DFT results

crystal	symmetry	method	volume per atom [Å³/atom]	lab value
LaTiPt2Zn intermetallic	I-4m2	r2SCAN	19.8	-
zirconium copper phosphide (Zr9Cu2P4)	P4/mbm	r2SCAN	18.1	-
Nb6IrAl	Pm-3	r2SCAN	17.2	-
Ru2Rh intermetallic	Cmcm	r2SCAN	13.6	-
Ba2GeSe2S2	P21/m	r2SCAN+rVV10	28.8	-
Ba2AgO2Cl2	I4/mmm	r2SCAN	21.4	-
Ba8Pt3Au2 intermetallic	C2/m	r2SCAN	42.9	-
niobium rhenium silicide (NbReSi)	Ima2	r2SCAN	15.0	-
TiRu4Al3	I4/mmm	r2SCAN	13.6	-
sodium gallium aluminum sulfide (Na2GaAlS4)	I-4	r2SCAN	22.6	-
CsCdTiCl6	C2	r2SCAN+U+rVV10	32.1	-
lanthanum palladium phosphide (LaPd2P)	Cmcm	r2SCAN	19.7	-
SrAu2Bi3 intermetallic	C2/m	r2SCAN+rVV10	27.9	-
GdZnSn2 intermetallic	P4/nmm	r2SCAN	23.6	-
ScRhIr6 intermetallic	Fm-3m	r2SCAN	14.5	-
nickel ruthenium antimonide (NiRu3Sb12)	R-3	r2SCAN+rVV10	24.6	-
CaZn intermetallic	Pnma	r2SCAN	26.3	-
rhodium telluride (Rh3Te2)	P21/m	r2SCAN	20.1	Rh3Te2 (Cmcm): volume = 17.70 Å³/atom (diffraction)
TiMo5 intermetallic	Cmmm	r2SCAN	15.6	-
BaH2Te2O8	P21/c	r2SCAN	13.1	volume = 12.87 Å³/atom (295 K, diffraction)
W4Fe2C	Fd-3m	r2SCAN	13.0	-
cerium terbium erbium nitride (CeTbEr2N4)	P2/m	r2SCAN	14.8	-
C15 ScAl2	Fd-3m	r2SCAN	18.0	-
Sc5Rh6Au intermetallic	Immm	r2SCAN	16.2	-